Simulation summary

compound; symmetry; case; functional; volume [A^3/atom]; expt.
Mg₂SSe; P3m1, No. 156; -; PBE+D3(BJ); 24.5; -
PbAl2TiO6; P-3m1; -; PBE; 11.6; -
Y₃ScCu₄; Im3̄m, No. 229; biaxial ε∥ = +1.5%, (001) plane; LDA; 18.6; -
K₃TaNb₂O₉; Cm, No. 8; -; MACE-MPA-0 (machine-learned potential); 13.5; -
Co₇Zn₃Ga₄; R3, No. 146; -; PBE; 12.4; -
L12 PtNi3; Pm-3m; -; WC; 11.8; -
Ga₂NAs; P3m1, No. 156; -; PBEsol; 16.6; -
Ga₃B₃N₅As; P3m1, No. 156; biaxial ε∥ = -0.75%, (0001) plane; rev-vdW-DF2; 10.0; -
Li₂AuSb; F4̄3m, No. 216; +2.4% [111] uniaxial strain; r2SCAN; 17.8; unstrained Li2AuSb (F-43m): volume = 16.71 Å³/atom (diffraction)
Be₃ZnO₄; I4̄2m, No. 121; biaxial ε∥ = +1.5%, (001) plane; r2SCAN+D3(BJ); 8.0; -
CsCl-type TiCo; -; -; PW91; 13.2; -
MoWS₄; C2/m, No. 12; -; PBE+D3(BJ); 17.3; -